{"formula": "TlGaCl2F4", "sg": "C2/m", "xc": "HSE06", "calculated energy gap [eV]": 2.6}
{"formula": "RbInO2", "sg": "R-3m", "xc": "PBEsol+D3", "remark": "doubtful", "hole effective mass (harmonic mean over directions) [m_e]": 1.276}
{"formula": "Sc3Al2N5", "sg": "R-3m", "xc": "PBEsol", "remark": "without LO-TO splitting", "highest optical phonon frequency at Γ [cm^-1]": 733}
{"formula": "HfZrAu8", "sg": "P4/m", "xc": "PBEsol", "mean atomic volume [Å³ per atom]": 17}
{"formula": "Mg2VO4", "sg": "C2/m", "xc": "r²SCAN+D3(BJ)", "mean atomic volume [Å³ per atom]": 11}
{"formula": "Ba2ZnWO6", "sg": "Fm-3m", "xc": "HSE06", "calculated lowest direct bandgap [eV]": 4.637}
{"formula": "D019 Ni3In", "case": "-2.4% uniaxial strain along [1-100], other dimensions held", "xc": "LDA", "N(E) within ~0.2 eV of EF [states/eV per atom]": 1.148, "electron spin polarization in an energy window around EF [%]": -37.83, "maximum atom-resolved spin moment [μ_B]": 0.167}
{"formula": "AgNO3", "sg": "R-3c", "expt.": "AgNO3 (Pbca): volume = 12.97 Å³/atom (diffraction)", "xc": "r2SCAN", "mean atomic volume [Å³ per atom]": 9}
{"formula": "ZnAlSbTe", "sg": "R3m", "xc": "PBEsol", "remark": "doubtful", "static dielectric constant ε0": 13}
{"formula": "PbSiGe4", "sg": "Cc", "xc": "HSE06", "enthalpy of formation [eV/atom]": 0.1}
{"formula": "Sn2Ge3C", "sg": "P3m1", "xc": "MACE-MPA-0 (machine-learned potential)", "bulk elastic modulus [GPa]": 62}
{"formula": "Pb2BiNbO6", "sg": "P4/mmm", "xc": "r²SCAN+rVV10", "mean atomic volume [Å³ per atom]": 15}
{"formula": "MgCdSeTe", "sg": "I212121", "xc": "r2SCAN", "cell length a [Å]": 6.272, "lattice parameter b [Å]": 6.277, "c-axis lattice parameter [Å]": 12.52, "ρ_calc [g/cm3]": 4.625, "mean nearest-neighbor separation [Å]": 2.663}
{"formula": "YClIBr", "sg": "C2", "xc": "HSE06+D3", "Γ-point frequency of the computational cell's topmost phonon branch [cm^-1]": 258.2, "energy of mixing ΔE_mix (reference states: YClBr2 and YClI2, both in space group C2/m) [meV per atom]": 2.396}
{"formula": "BiAsSe", "sg": "C2/m", "case": "at 2 GPa", "xc": "rVV10", "remark": "without LO-TO splitting", "highest optical phonon frequency at Γ [cm^-1]": 202}
{"formula": "WO2F2", "sg": "Cmcm", "xc": "HSEsol", "calculated energy gap [eV]": 4.1}